According to DFT (r2SCAN), CrCaSi₂O₇ in Cmcm has a net spin moment of 0.18 Bohr magnetons per atom.
At the PW91 level, MnLaPS in P4/nmm (at 8 GPa) shows a net spin moment of 0.42 Bohr magnetons per atom.
According to DFT-PBE, FePd in R-3m has a net spin moment of 1.59 Bohr magnetons per atom. When Fe0.5Pd0.5 (alloy, Fm-3m) is measured, the saturation moment per atom is 1.604 μB.
At the DFT-PBE level, Hg₉Co₂K in P6/mmm shows a net spin moment of 0.20 Bohr magnetons per atom.
According to DFT (r2SCAN), RbNiBiF6 in Imma has a net spin moment of 0.00 Bohr magnetons per atom.
According to DFT (r2SCAN), RhFeLiO₄ in Imma has a net spin moment of 0.57 Bohr magnetons per atom.
According to DFT-PBE, ReScCaSrO₆ in F-43m has a net spin moment of 0.09 Bohr magnetons per atom.
According to HSEsol, CrAgS₂ in P-3m1 has a net spin moment of 0.75 Bohr magnetons per atom.
At the hybrid DFT (HSE06) level, Mn₂PI in Cm (-2% uniaxial strain parallel to [100]) shows a net spin moment of 0.00 Bohr magnetons per atom.
At the DFT (r2SCAN) level, Ni₃LiNa₂O₆ in P-1 (-4.5% biaxial strain parallel to (010)) shows a net spin moment of 0.25 Bohr magnetons per atom.
According to RPBE, MnPt in P4/mmm (+1% biaxial strain in the (001) plane) has a net spin moment of 0.00 Bohr magnetons per atom.
At the DFT (LDA) level, NiPt₂Fe₂ in I4mm shows a net spin moment of 1.29 Bohr magnetons per atom.
According to AM05, ZrMnGa2 in Cmmm has a net spin moment of 0.64 Bohr magnetons per atom.
At the DFT-PBEsol level, Cr₃Si in Fm-3m (+2% biaxial strain parallel to (110)) (remark: doubtful) shows a net spin moment of 0.32 Bohr magnetons per atom.
At the vdW-DF-cx level, CrLiNBr in P-6m2 (at 4 GPa) shows a net spin moment of 0.28 Bohr magnetons per atom.
According to DFT (r2SCAN), Fe₃VMg₂O₈ in C2/m has a net spin moment of 0.21 Bohr magnetons per atom.
At the DFT (LDA) level, MoSeO₄ in P2/m shows a net spin moment of 0.00 Bohr magnetons per atom.
At the DFT (r2SCAN) level, Ni in Fm-3m shows a net spin moment of 0.74 Bohr magnetons per atom. Experiment gives Ni (Fm-3m) a saturation moment per atom of 0.604 μB (fcc, 0 K).
According to DFT-PBE, InNiCo₂ in I4/mmm (-1.2% biaxial strain parallel to (001)) has a net spin moment of 0.83 Bohr magnetons per atom.
At the LAK level, Pt₃CoHf₂Si₄ in C222 shows a net spin moment of 0.11 Bohr magnetons per atom.
At the DFT-PBE level, PtCrS₄ in P2/m (-0.75% uniaxial strain parallel to [001]) shows a net spin moment of 0.42 Bohr magnetons per atom.
At the DFT-PBEsol level, MnCdSe₂ in Cm (-0.8% biaxial strain parallel to (010)) shows a net spin moment of 0.00 Bohr magnetons per atom.
At the DFT (r2SCAN) level, NdKTe₂ in R-3m shows a net spin moment of 0.75 Bohr magnetons per atom.
According to rev-vdW-DF2, AlCo₃ in P-3m1 (-3% uniaxial strain parallel to [11-20]) has a net spin moment of 0.00 Bohr magnetons per atom.
At the PBE+D3(BJ) level, V₂Hf₃S₂Se₈ in P3m1 (+2.4% uniaxial strain parallel to [1-100]) shows a net spin moment of 0.15 Bohr magnetons per atom.
At the r2SCAN+rVV10 level, Cu₂Ni₂N in P4/mmm (+0.8% uniaxial strain parallel to [110]) shows a net spin moment of 0.14 Bohr magnetons per atom.
At the PBE+U level, VFeSr₂O₆ in P4/mmm (at 16 GPa) shows a net spin moment of 0.50 Bohr magnetons per atom.
According to DFT-PBE, Na4Cr4PAs3 in Pmm2 has a net spin moment of 0.75 Bohr magnetons per atom.
At the vdW-DF2 level, VTaS₂Se₂ in P3m1 (in the unit cell of TaMoS₂Se₂) shows a net spin moment of 0.16 Bohr magnetons per atom.
According to PBE+rVV10L, 2H-CoBaO₃ in P6₃/mmc (+2% biaxial strain parallel to (0001)) has a net spin moment of 0.20 Bohr magnetons per atom.
According to BLYP, CsCl-type MnHg in Pm-3m has a net spin moment of 0.00 Bohr magnetons per atom.
At the PBE+U level, LiBa5V4O15 in P1 shows a net spin moment of 0.04 Bohr magnetons per atom.